Within PBE, Al3NO3 (R-3m) (under uniaxial strain of +2% in the [0001] direction) is found to have a volume of 9.4 Å³ per atom.
ZrLa4Si2O12 (R-3) (-2.4% biaxial strain parallel to (0001)) was studied in SevenNet-l3i5+D3(BJ) (machine-learned potential), where its volume equals 11.5 Å³ per atom.
Within PET-OMat-S (machine-learned potential), Mg2CeLa (Fm-3m) (+1% biaxial strain in the (001) plane) is found to have a volume of 30.0 Å³ per atom.
Cr2In (I4/mmm) was studied in r²SCAN, where its volume equals 14.3 Å³ per atom.
W2MoS9 (Cmmm) (pressure: 1 GPa) was studied in r²SCAN, where its volume equals 27.3 Å³ per atom.
Within PBE, Ni8Ta6Be15 (Fm-3m) is found to have a volume of 10.5 Å³ per atom.
GeSi3C4 (R3m) (at 10 GPa) was studied in PET-OMAD-S (machine-learned potential), where its volume equals 10.5 Å³ per atom.
Within r²SCAN, Nb2TaZrN4 (Pmm2) is found to have a volume of 11.0 Å³ per atom.
Within BLYP, wurtzite ZnO (-3% biaxial strain parallel to (0001)) is found to have a volume of 12.3 Å³ per atom. Measurements on unstrained ZnO (P63mc) find a volume of 11.90 Å³/atom (298 K, diffraction).
Within PBEsol, AlGa3PAs3 (R3m) (-1% biaxial strain parallel to (0001)) is found to have a volume of 21.7 Å³ per atom.
Within r²SCAN, ordered Mg0.5Hg0.5Te (R-3m) is found to have a volume of 27.7 Å³ per atom.
ordered GaAs0.25Sb0.75 (Pmm2) was studied in r²SCAN, where its volume equals 27.2 Å³ per atom.
Within PET-MAD-S 1.6 (machine-learned potential), NbHfCN (R3m) (+4.5% biaxial strain parallel to (0001)) is found to have a volume of 12.2 Å³ per atom.
Sc2Ca3N4 (C2/c) was studied in PBE, where its volume equals 15.9 Å³ per atom.
FeAgLiO2 (C2/c) was studied in PBE+U, where its volume equals 15.5 Å³ per atom.
ordered Zr0.5Ti0.5N (P3m1) was studied in LDA, where its volume equals 10.4 Å³ per atom.
WSSe (P-3m1) was studied in vdW-DF-cx, where its volume equals 19.0 Å³ per atom.
TiHfSr2O6 (I4/m) was studied in PET-MAD-S 1.6+D3(BJ) (machine-learned potential), where its volume equals 12.7 Å³ per atom.
Within PET-MAD-S 1.6+D3(BJ) (machine-learned potential), BaTiO3 (Amm2) (-0.8% biaxial strain in the (001) plane) is found to have a volume of 12.7 Å³ per atom. When unstrained BaTiO3 (Amm2) is measured, the volume is 12.87 Å³/atom (diffraction).
Within PBEsol, PtCs2C2 (P-3m1) (under uniaxial strain of +1.5% in the [0001] direction) is found to have a volume of 28.5 Å³ per atom. Experiment gives unstrained PtCs2C2 (P-3m1) a volume of 28.71 Å³/atom (diffraction).
Ge3SeTe2 (C2/m) (at 3 GPa) was studied in r²SCAN, where its volume equals 23.9 Å³ per atom.
Within rev-vdW-DF2, H2Se (P4_2nm) is found to have a volume of 16.6 Å³ per atom.
Sb4Se3Te3 (Pmn21) (-1% biaxial strain in the (010) plane) was studied in PBE+D3(BJ), where its volume equals 28.6 Å³ per atom.
Within MACE-MPA-0+D3(BJ) (machine-learned potential), Pb3HfTi2O9 (Cmmm) (at 2 GPa) is found to have a volume of 12.8 Å³ per atom.